PBEsol gives BaMgAgGa (No. 160) (+3.6% uniaxial strain along [0001], other dimensions held) a calculated band gap E$_{g}$ of 0.0 eV.
DD-RSH-CAM predicts that RbPbCl3 (R-3c) (on the lattice of RbPbBr3) has a calculated band gap E$_{g}$ of 4.8 eV.
HSE06+D3 predicts that C9H11ClN2O (P-1) (at 1.5 GPa) has a calculated band gap E$_{g}$ of 3.6 eV.
v2-sregTM predicts that Fe2CoPtNi2 (P4mm) has a calculated band gap E$_{g}$ of 0.0 eV.
r²SCAN0 gives C$_{2}$I$_{4}$O$_{2}$Pt$_{2}$ (No. 15) (at 2 GPa) a calculated band gap E$_{g}$ of 3.3 eV.
HSE06 gives Sn$_{3}$Cd$_{3}$S$_{2}$Te$_{4}$ (No. 6) (on the lattice of Sn3Ge3S2Te4) a calculated band gap E$_{g}$ of 0.0 eV.
HSE06 gives ordered Rb$_{0.5}$Li$_{0.5}$AgTe (No. 164) a calculated band gap E$_{g}$ of 1.4 eV.
HSE06 predicts that PuIn$_{2}$ (No. 227) has a calculated band gap E$_{g}$ of 0.0 eV.
r²SCAN+D3(BJ) gives C$_{7}$H$_{3}$F$_{2}$As (No. 11) a calculated band gap E$_{g}$ of 2.4 eV.
HSE06 predicts that TaMn$_{2}$Ga (No. 123) has a calculated band gap E$_{g}$ of 0.0 eV.
r²SCAN predicts that Mg2Zn5O7 (Imm2) (Imm2 order with 48% unlike pairs) has a calculated band gap E$_{g}$ of 1.8 eV.
HSE06 predicts that BaLaGe$_{2}$ (No. 63) has a calculated band gap E$_{g}$ of 0.0 eV.
MN12-SX gives L12 Pt$_{3}$Al (+1.6% biaxial strain in the (110) plane) a calculated band gap E$_{g}$ of 0.0 eV.
PBEsol+DMFT gives MgPt$_{4}$PdSb (No. 123) (+1.5% biaxial strain in the (001) plane, other dimensions held) a calculated band gap E$_{g}$ of 0.0 eV.
mBEEF gives W2VS3Se3 (Cm) (+3% biaxial strain in the (100) plane) a calculated band gap E$_{g}$ of 0.0 eV.
B3PW91 gives cinnabar CdTe (P3121) (+1.5% shear strain between [11-20] and [1-100]) (remark: doubtful) a calculated band gap E$_{g}$ of 1.2 eV. Experimentally, unstrained CdTe (phase not stated) has a band gap of 1.44 eV (298 K, one of two phases listed, phase not identified).
HSE06 gives Na$_{2}$ZrSeO$_{6}$ (No. 148) a calculated band gap E$_{g}$ of 3.8 eV.
r²SCAN predicts that HfZr$_{5}$C$_{6}$ (No. 12) has a calculated band gap E$_{g}$ of 0.0 eV.
DD-PBE0 gives Pb$_{4}$Ga$_{4}$GeS$_{12}$ (No. 114) (+3.6% biaxial strain in the (001) plane, other dimensions held) a calculated band gap E$_{g}$ of 3.4 eV. Measurements on unstrained Pb4Ga4GeS12 (P-421c) find a band gap of 2.35 eV (optical spectrum).
PBEsol predicts that FrRb$_{2}$VTe$_{4}$ (No. 121) (on the lattice of FrRb2TaTe4) has a calculated band gap E$_{g}$ of 0.7 eV.
r²SCAN gives HgTl$_{2}$PbBr$_{4}$ (No. 12) (-1.5% biaxial strain in the (100) plane, other dimensions held) a calculated band gap E$_{g}$ of 2.0 eV.
SCAN gives Ba$_{3}$SiSe (No. 74) a calculated band gap E$_{g}$ of 0.4 eV.
PBEsol gives La$_{2}$Ir$_{3}$GaSi$_{4}$ (No. 115) (at 6 GPa) a calculated band gap E$_{g}$ of 0.0 eV.
HSEsol gives TiCu$_{2}$Al (No. 194) a calculated band gap E$_{g}$ of 0.0 eV.